Computed values

| Crystal | Symmetry | System | Method | Remark | Result | lab value |
|---|---|---|---|---|---|---|
| B1 Ga4 P4 Sb1 | R3m | - | vdW-DF2 | doubtful: it includes the strain energy of another functional's geometry | formation enthalpy -0.04 eV atom⁻¹ | - |
| Mo1 O6 V2 | P-31m | - | MACE-MPA-0 (machine-learned potential) | - | lowest ω_opt(Γ) (< 0 if imaginary) 96.97 cm^-1 | - |
| Al1 Cr2 Ru3 | P4/mmm | - | optB88-vdW | - | total magnetic moment per atom 0.52 Bohr magnetons per atom | - |
| Al1 C1 Co1 Fe2 | P4/mmm | - | HSE06 | - | calculated band gap 0.00 eV | - |
| barium metaniobate | Pmma | (010) plane strained biaxially by +1.6%, remaining dimensions unchanged | HSE06 | - | calculated smallest valence-to-conduction band gap at the same k-point 3.847 eV | unstrained BaNb2O6 (C2221): band gap 3.84 eV (powder, diffuse reflectance) |
| Co1 Rh1 Sc1 Si2 | C2 | uniaxial [100] strain of +1% | PBEsol | - | density of electronic states g(E) within roughly 0.4 eV on either side of the Fermi level 0.522 states/eV per atom; strain-induced change in total energy 1.154 meV/atom; uniaxial stress (+ tensile, − compressive) 2.539 GPa | - |
| K2 O4 P1 Tl1 | Imm2 | (001) in-plane biaxial strain of -0.75% | r2SCAN | - | volume per atom 17.0 Å3/atom | - |
| In1 Pt2 Sb1 Ti2 | I-42d | (001) in-plane biaxial strain of +2.4% | HSE06 | - | volume per atom 20.0 Å3/atom | - |
| Mo8 Ta1 | I4/mmm | (100) in-plane biaxial strain of +0.5% | r2SCAN | - | density of electronic states g(E) within roughly 0.2 eV on either side of the Fermi level 0.520 states/eV per atom; strain-induced change in total energy 1.105 meV/atom; average of the two in-plane principal stresses (tension taken as positive) 2.549 GPa | - |
| Hg1 Li2 Se3 Si1 Te1 | P1 | P1 ordering, 67% unlike pairs | PBEsol | - | ΔE vs. Cm order -1.838 meV/atom | - |
| LaNiO2 | P4/mmm | +0.8% uniaxial strain along [001] | r2SCAN | - | average Poisson strain -0.151 % | - |
| Mn1 Sb4 Se7 | C2/m | 120° spin spiral | r2SCAN | - | largest local spin magnetic moment μ_spin 4.384 μB | - |
| SrMgPd2Hg | I-4m2 | on the lattice of SrMgPd2Zn | TM | - | density of electronic states g(E) within roughly 0.2 eV on either side of the Fermi level 0.351 states/eV per atom | - |
| Sb1 Zr1 | P2_13 | - | PBEsol | - | formation enthalpy -0.80 eV atom⁻¹ | - |
| strontium pyrotantalate | Cmc2_1 | uniaxial [010] strain of +0.75% | PBEsol | - | CBM effective mass 0.67 m_e | - |
| Co1 Cu2 Ni1 | P-6m2 | - | PBEsol+DMFT | - | calculated band gap 0.00 eV | - |